Calculated properties

At the PBE+U level, Sr₅Mn₂CrO₁₀ [I4/mmm, tetragonal] shows a largest spin moment on one atom of 3.580 μB.

At the DFT-r2SCAN level, ZnCr2Mn2O8 [Cmce] shows a largest spin moment on one atom of 3.930 μB.

At the PBE+U level, LaBiV₂O₇ [Imma, orthorhombic] shows a largest spin moment on one atom of 1.040 μB.

According to DFT-r2SCAN, CsYCoF6 [P21/m] has a largest spin moment on one atom of 2.710 μB.

At the HSEsol level, Mg₄CuO₅ [I4/m, tetragonal] shows a largest spin moment on one atom of 0.772 μB.

According to DFT-PBE, Co₂SnO₄ [Imma, orthorhombic] (on the lattice of Co2RuO4) has a largest spin moment on one atom of 2.360 μB. In the lab, unstrained Co2SnO4 (alloy, Fd-3m) shows an ordered moment of 2.57 μB (for Co, 1.6 K, neutron powder diffraction).

According to DFT-HSE06, a sheet of MnFeP₂Se₆ has a largest spin moment on one atom of 4.390 μB.

At the DFT-HSE06 level, EuGaO₃ [C2/m, monoclinic] (+1.6% uniaxial strain along [100]) shows a largest spin moment on one atom of 5.904 μB.